Calculated properties

Ca3BSbO3 [No. 194] / r²SCAN+D4 / hole effective mass (harmonic mean over directions): 0.672 mₑ
CdIrCa2C [No. 123] / DFT (PBEsol) / single-crystal elastic constant C33: 399.5 GPa / single-crystal elastic constant C44: 34.23 GPa / Poisson's ratio ν_H in the Hill approximation: 0.259 / polycrystalline longitudinal sound velocity: 4.667 km/s / polycrystalline transverse sound velocity: 2.661 km/s / θ_D^el: 324.8 K
GaBiSe2Te [No. 11], at 3 GPa / HSE12s / theoretical energy band gap: 0.34 eV
RhSrAs [No. 194] / r2SCAN meta-GGA / c-axis resistivity scaling figure of merit (ρ_0λ): 59.06 10⁻¹⁶ Ω m²
barium trisulfide [No. 41] / PET-OMat-S+D3(BJ) (machine-learned potential) (remark: without LO-TO splitting) / highest phonon wavenumber at q = 0 (without LO–TO splitting): 465 cm⁻¹
Pt3Ir6ZrHf2 [No. 12], +1.5% biaxial strain in the (001) plane / DFT (PBEsol) / theoretical energy band gap: 0.00 eV
SnHfZn2Mg2O8 [No. 12] / SevenNet-l3i5 (machine-learned potential) / frequency of the lowest Γ-point optical mode (negative values denote imaginary frequencies): 83.03 cm⁻¹
Cd2Ag3 [Immm], -1.5% uniaxial strain along [001] / PET-OMat-S (machine-learned potential) (remark: without LO-TO splitting) / highest phonon wavenumber at q = 0 (without LO–TO splitting): 132 cm⁻¹
germania [No. 1] / DFT (PBEsol) / frequency of the lowest Γ-point optical mode (negative values denote imaginary frequencies): 22.36 cm⁻¹
LuBaTe2 [No. 166] / HISS+SOC / theoretical energy band gap: 0.00 eV
alpha-germanium(IV) nitride, +1.2% biaxial strain in the (11-20) plane / r2SCAN meta-GGA / cell length a: 8.271 Å / unit-cell parameter c: 6.011 Å / crystallographic density D_x: 5.162 g cm⁻³ / mean nearest-neighbour (NN) spacing: 1.840 Å / distance from nitrogen to the closest atom in its first coordination shell: 1.833 Å / maximum distance from N to its first-shell neighbors: 1.861 Å [observed: unstrained Ge3N4 (α, P31c): a = 8.202, c = 5.941 Å, density 5.25 g/cm³]
Ag2BaO2 [No. 141] / HSE06 hybrid DFT / theoretical smallest direct gap: 3.087 eV
γ-CuI [F-43m] / PET-OMAD-S (machine-learned potential) / volume: 26.4 A^3/atom [observed: volume 27.74 Å³/atom (diffraction)]
CdAl4P4Se [R3m] / DFT (PBEsol) / theoretical energy band gap: 1.38 eV
VHf3Si4 [No. 47] / HSE06 hybrid DFT / theoretical energy band gap: 0.00 eV
dicyanogen [No. 61], at 4 GPa / r²SCAN+D3(BJ) (remark: without LO-TO splitting) / highest phonon wavenumber at q = 0 (without LO–TO splitting): 2418 cm⁻¹ [observed: C2N2 (Pbca) at ambient pressure: highest zone-centre phonon 2340 cm⁻¹ (20 K, Raman spectroscopy)]
Cd3Ca2Se4Te [No. 8], +2.25% uniaxial strain along [100] / r2SCAN meta-GGA / frequency of the lowest Γ-point optical mode (negative values denote imaginary frequencies): 33.84 cm⁻¹
Ga2In2BAs5 [No. 119], +4.5% uniaxial strain along [110], other dimensions held / GAM (remark: without LO-TO splitting) / highest phonon wavenumber at q = 0 (without LO–TO splitting): 485 cm⁻¹
V2PdAgS4 [P-3m1] / r2SCAN meta-GGA / volume: 16.5 A^3/atom
AlZnTi2 [No. 139] / LAK / volume: 16.2 A^3/atom
Ba3SrNi4Si4 [I4mm] / BEEF-vdW / enthalpy of formation: -0.47 eV per atom
Zn2HgCdTe4 [No. 111] / MACE-MPA-0+D3(BJ) (machine-learned potential) / single-crystal elastic constant C44: 21.13 GPa / ω_max(Γ) of the simulation cell: 168.8 cm⁻¹ / Poisson's ratio ν_H in the Hill approximation: 0.354 / polycrystalline longitudinal sound velocity: 3.242 km/s / polycrystalline transverse sound velocity: 1.540 km/s / θ_D^el: 162.8 K
AgPdC2 [No. 194] / MACE-MPA-0 (machine-learned potential) (remark: doubtful: it relaxed to a cell whose proportions differ from the given one's by over 8%) / single-crystal elastic constant C44: 16.70 GPa / Poisson's ratio ν_H in the Hill approximation: 0.414 / polycrystalline longitudinal sound velocity: 4.031 km/s / polycrystalline transverse sound velocity: 1.542 km/s / θ_D^el: 217.8 K
V6N2O [P-31m] / r²SCAN+rVV10 / volume: 10.4 A^3/atom
rocksalt titanium monocarbide / optB88-vdW / volume: 10.2 A^3/atom [observed: volume 10.13 Å³/atom (diffraction)]
Mg2Al2Te4Se [P-3m1], +1% uniaxial strain along [1-100], other dimensions held / ωB97X / theoretical smallest direct gap: 6.042 eV
SnCdLi2Se4 [No. 121] / vdW-DF-cx / volume: 26.2 A^3/atom [observed: SnCdLi2Se4 (Pna21): volume 25.80 Å³/atom (293 K, diffraction)]
GaKSSe [No. 160] / HSE06+D3(BJ) / enthalpy of formation: -1.03 eV per atom
L12 InPt3 [No. 221], +2.25% uniaxial strain along [111], other dimensions held / DFT (PBEsol) / frequency of the lowest Γ-point optical mode (negative values denote imaginary frequencies): 92.58 cm⁻¹
Y4Au3Li [P4/mmm] / HSE12s / average DOS within approximately ±0.2 eV of the Fermi level: 0.497 states/eV per atom
Y4ScN5 [No. 87] / HSE06 hybrid DFT / theoretical smallest direct gap: 1.565 eV
MgSrO2 [No. 129] / HSE06 hybrid DFT / crystallographic density D_x: 4.366 g cm⁻³ / mean nearest-neighbour (NN) spacing: 2.107 Å / cell length a: 3.817 Å / unit-cell parameter c: 7.514 Å / mean distance between the strontium site and the 14 closest atoms: 2.994 Å